Calculated properties

According to GGA-PBEsol, rhombohedral Ta2AgNaO6 (R3) (at 2 GPa) has a lattice constant a of 5.474 Å, a lattice constant c of 13.64 Å, a density of 8.285 g/cm³, a mean distance to the nearest neighbour of 2.055 Å and a mean distance from the Ta site to its 6 nearest neighbours of 1.982 Å.
At the GGA-PBEsol level, tetragonal CuLaOSe (P4/nmm) shows a lowest optical phonon at the zone centre (negative if imaginary) of 57.41 cm⁻¹.
According to r2SCAN+D3(BJ), gamma-InSe (R3m) has a computed band gap of 0.82 eV. Experimentally, it has a band gap of 1.29 eV (γ).
At the GGA-PBE level, monoclinic NiAl2Co (Cm) shows a computed band gap of 0.00 eV.
According to MACE-MPA-0 (machine-learned potential), tetragonal NbTiSr2O6 (P4/mmm) (-2% (001) biaxial strain) has an energy relative to the unstrained cell of 12.62 meV/atom and a mean in-plane stress, positive in tension of -8.176 GPa.
At the PET-OMat-S (machine-learned potential) level, tetragonal Pd3Ca2Ba2HgO8 (P4/mmm) (remark: without LO-TO splitting) shows a top optical phonon of 614 cm⁻¹.
According to HSE, rock-salt TbSe (Fm-3m) has a computed band gap of 0.00 eV.
At the GGA-PBE level, bcc Fe (Im-3m) shows a volume of 11.5 Å³ per atom. Measurements on it find a volume of 11.70 Å³/atom (8 K, diffraction).
According to HSE06@PBE, baddeleyite-type NbNO (+1.5% (001) biaxial strain) has a computed smallest direct gap of 3.101 eV. As measured, NbNO (P21/c) has a band gap of 2.1 eV (film).
At the GGA-PBEsol level, hcp Pt (P63/mmc) (+1.5% (0001) biaxial strain) shows a computed band gap of 0.00 eV. Experiment gives unstrained Pt (Fm-3m) a band gap of 0 eV (a metal, no gap).
At the GGA-PBEsol level, orthorhombic NbTaK2S6 (Pmm2) (remark: doubtful: it includes the strain energy of another functional's geometry) shows an energy of formation of -1.01 eV per atom.
At the GGA-PBE level, a two-dimensional crystal of ZrSSe (cell parameters taken from PtSSe) shows a computed smallest direct gap of 1.207 eV.